DFT results

[r2SCAN] Ga2AlP3 (Cmc21) (remark: without LO-TO splitting): highest optical phonon frequency at Γ = 438 1/cm
[BEEF-vdW] InGeTe2 (No. 166) (remark: without LO-TO splitting): highest optical phonon frequency at Γ = 127 1/cm
[HSE06] BaRuAs (No. 129), ε_biax = -1% in the (001) plane (remark: without LO-TO splitting): highest optical phonon frequency at Γ = 285 1/cm
[rVV10] ICl3 (No. 2), at a pressure of 6 GPa (remark: without LO-TO splitting): highest optical phonon frequency at Γ = 341 1/cm
[SevenNet-0 (machine-learned potential)] Ga2BiAsO8 (No. 65) (remark: without LO-TO splitting): highest optical phonon frequency at Γ = 698 1/cm
[HSE06] Ti5Pt (No. 65) (remark: without LO-TO splitting): highest optical phonon frequency at Γ = 296 1/cm
[HSE06] NaSrScF6 (No. 149) (remark: doubtful: two programs disagree under PBEsol; without LO-TO splitting): highest optical phonon frequency at Γ = 503 1/cm
[BEEF-vdW] MgHgGe2As4 (No. 82) (remark: without LO-TO splitting): highest optical phonon frequency at Γ = 274 1/cm
[r2SCAN] LaAlO3 (No. 148) (remark: without LO-TO splitting): highest optical phonon frequency at Γ = 675 1/cm
[r2SCAN] Ir4P4Te3S (No. 146) (remark: without LO-TO splitting): highest optical phonon frequency at Γ = 403 1/cm
[r2SCAN] Fr6H2BrCl3 (No. 8) (remark: without LO-TO splitting): highest optical phonon frequency at Γ = 546 1/cm
[PET-MAD-S 1.6+D3(BJ) (machine-learned potential)] NbSe2H (No. 160) (remark: without LO-TO splitting): highest optical phonon frequency at Γ = 1375 1/cm
[HSE06] Al3B2P3As2 (R3m), +1.5% biaxial strain in the (0001) plane, other dimensions held (remark: without LO-TO splitting): highest optical phonon frequency at Γ = 750 1/cm
[PBEsol] SrCu3 (No. 166) (remark: without LO-TO splitting): highest optical phonon frequency at Γ = 239 1/cm
[PBEsol] Sc2PbTiO6 (No. 146) (remark: without LO-TO splitting): highest optical phonon frequency at Γ = 676 1/cm
[PBEsol] SrGe4O9 (No. 5) (remark: without LO-TO splitting): highest optical phonon frequency at Γ = 860 1/cm
[PBEsol] LiO (No. 189), +1% uniaxial deformation along [1-100] (remark: without LO-TO splitting): highest optical phonon frequency at Γ = 896 1/cm [experiment: unstrained LiO (P63/mmc): highest zone-centre phonon 788 cm⁻¹ (powder, Raman)]
[HISS] Au2AgGa2 (P-3m1) (remark: doubtful: it relaxed to a cell whose proportions differ from the given one's by over 8%; without LO-TO splitting): highest optical phonon frequency at Γ = 233 1/cm
[r2SCAN] CsAgS (No. 194) (remark: without LO-TO splitting): highest optical phonon frequency at Γ = 187 1/cm
[PET-MAD-S 1.6+D3(BJ) (machine-learned potential)] LiCa2NS (No. 123) (remark: without LO-TO splitting): highest optical phonon frequency at Γ = 678 1/cm
[LDA] NaBeP (No. 129) (remark: without LO-TO splitting): highest optical phonon frequency at Γ = 600 1/cm
[PBEsol] ZnHg3S3Se (R3m) (remark: without LO-TO splitting): highest optical phonon frequency at Γ = 308 1/cm
[PBEsol] H4SnNBr3 (R3) (remark: without LO-TO splitting): highest optical phonon frequency at Γ = 3274 1/cm
[PET-MAD-S 1.6+D3(BJ) (machine-learned potential)] Ag2CdSnTe4 (No. 121) (remark: without LO-TO splitting): highest optical phonon frequency at Γ = 178 1/cm
[r2SCAN] Cd2HgSe3 (No. 9), ε_biax = -1.5% in the (001) plane (remark: without LO-TO splitting): highest optical phonon frequency at Γ = 193 1/cm
[r2SCAN] Rb2BiSbO4 (C2) (remark: without LO-TO splitting): highest optical phonon frequency at Γ = 611 1/cm
[rVV10] NbSnS2Se2 (No. 164), ε_biax = +2.4% in the (0001) plane (remark: without LO-TO splitting): highest optical phonon frequency at Γ = 320 1/cm
[rVV10] ordered SnS0.5Se1.5 (No. 12) (remark: without LO-TO splitting): highest optical phonon frequency at Γ = 268 1/cm
[PBEsol] Ca2Sn3O8 (No. 12), uniaxial strain ∥ [010]: +2%, transverse dimensions constant (remark: without LO-TO splitting): highest optical phonon frequency at Γ = 597 1/cm
[PBEsol] thortveitite-type Cd2V2O7 (remark: without LO-TO splitting): highest optical phonon frequency at Γ = 913 1/cm
[PET-OMAD-S (machine-learned potential)] MgHfPd2 (No. 225) (remark: without LO-TO splitting): highest optical phonon frequency at Γ = 265 1/cm
[r2SCAN] Rh2CuPb (No. 225) (remark: without LO-TO splitting): highest optical phonon frequency at Γ = 183 1/cm